{"formula": "La₄SbP₂Se", "sg": "No. 10", "xc": "PET-OMAD-S (machine-learned potential)", "bulk modulus [GPa]": 70}
{"formula": "Cu₃I₂ClBr₆", "sg": "No. 12", "xc": "GGA-PBEsol", "bulk modulus [GPa]": 27}
{"formula": "BaPdCuGa", "sg": "R3m", "xc": "SevenNet-0 (machine-learned potential)", "bulk modulus [GPa]": 51}
{"formula": "Hf₄Ta₄MnFe₇", "sg": "No. 215", "xc": "SevenNet-l3i5 (machine-learned potential)", "bulk modulus [GPa]": 195}
{"formula": "Sc5PdAl4", "sg": "P4/mmm", "case": "on the lattice of Sc5PdGa4", "xc": "GGA-PBEsol", "bulk modulus [GPa]": 98}
{"formula": "Zn₅In₂Se₈", "sg": "No. 119", "xc": "SevenNet-0 (machine-learned potential)", "bulk modulus [GPa]": 40}
{"formula": "La₂In₂Ge₂O", "sg": "No. 139", "case": "cell parameters taken from La₂Y₂Ge₂O", "xc": "r²SCAN", "bulk modulus [GPa]": 54}
{"formula": "Pt₇Al", "sg": "No. 225", "xc": "GFN1-xTB (tight binding)", "bulk modulus [GPa]": 189}
{"formula": "W5Rh", "sg": "P4/mmm", "case": "on the lattice of Cr5Rh", "xc": "GGA-PBEsol", "bulk modulus [GPa]": 858}
{"formula": "Al₅P₃As₂", "sg": "No. 5", "xc": "GFN1-xTB (tight binding)", "bulk modulus [GPa]": 69}
{"formula": "In₄Al₂NAs₅", "sg": "No. 156", "xc": "r²SCAN", "bulk modulus [GPa]": 68}
{"formula": "CuNi", "sg": "No. 51", "xc": "HSE06", "remark": "doubtful: a missing or small moment may come from starting with too little spin, or none", "bulk modulus [GPa]": 166}
{"formula": "Zr₃Ru₄Ge₄", "sg": "No. 71", "xc": "PET-OMAD-S (machine-learned potential)", "bulk modulus [GPa]": 178}
{"formula": "SiGe", "sg": "No. 82", "case": "cell parameters taken from SiSn", "xc": "GFN1-xTB (tight binding)", "bulk modulus [GPa]": 46}
{"formula": "HfNbCPb", "sg": "No. 164", "xc": "PET-OMAD-S (machine-learned potential)", "bulk modulus [GPa]": 131}
{"formula": "La₄PTe₂S", "sg": "No. 10", "xc": "r²SCAN", "bulk modulus [GPa]": 66}
{"formula": "Al₂Te₃", "sg": "No. 109", "xc": "PET-OMAD-S (machine-learned potential)", "bulk modulus [GPa]": 17}
{"formula": "TiCuAg", "sg": "No. 191", "xc": "PET-OMAD-S (machine-learned potential)", "bulk modulus [GPa]": 132}
{"formula": "KZnCoH6", "sg": "P312", "case": "on the lattice of RbZnCoH6", "xc": "GGA-PBEsol", "bulk modulus [GPa]": 32}
{"formula": "Fe7Mn", "sg": "Cmmm", "xc": "MACE-MPA-0 (machine-learned potential)", "bulk modulus [GPa]": 165}
{"formula": "Ti₂WCo₆Ni₃", "sg": "No. 160", "xc": "EAM (force field)", "bulk modulus [GPa]": 158}
{"formula": "HfZr₂Pt₄Ge₄", "sg": "No. 71", "case": "cell parameters taken from HfZr₂Ni₄Ge₄", "xc": "PET-OMat-S (machine-learned potential)", "bulk modulus [GPa]": 317}
{"formula": "Cd₄SSeTe₂", "sg": "No. 121", "xc": "PET-MAD-S 1.6 (machine-learned potential)", "bulk modulus [GPa]": 44}
{"formula": "Mg₄Pt₃Cd", "sg": "No. 123", "xc": "PET-OMat-S (machine-learned potential)", "bulk modulus [GPa]": 96}
{"formula": "BaIn₂", "sg": "No. 74", "xc": "MACE-MPA-0 (machine-learned potential)", "bulk modulus [GPa]": 29}
{"formula": "Nb7Cu", "sg": "I4/mmm", "xc": "PET-OMat-S (machine-learned potential)", "bulk modulus [GPa]": 160}
{"formula": "Mn₈C", "sg": "No. 225", "xc": "MACE-MPA-0 (machine-learned potential)", "bulk modulus [GPa]": 180}
{"formula": "Ca2MnCl6", "sg": "R-3", "xc": "BEEF-vdW", "bulk modulus [GPa]": 17}
{"formula": "As", "sg": "No. 12", "xc": "r²SCAN+D3(BJ)", "bulk modulus [GPa]": 43, "experimental value": "As (R-3m): bulk modulus = 41.2 GPa (single crystal, single-crystal X-ray diffraction in helium at room temperature)"}
{"formula": "TaAg₅", "sg": "No. 123", "xc": "SevenNet-l3i5 (machine-learned potential)", "bulk modulus [GPa]": 114}
{"formula": "Sc₂Rh₄CdAl", "sg": "No. 123", "case": "cell parameters taken from Sc₂Rh₄TlAl", "xc": "GGA-PBEsol", "bulk modulus [GPa]": 157}
{"formula": "Zr6WPd", "sg": "I4/mmm", "case": "on the lattice of Nb6WPd", "xc": "GGA-PBEsol", "bulk modulus [GPa]": 204}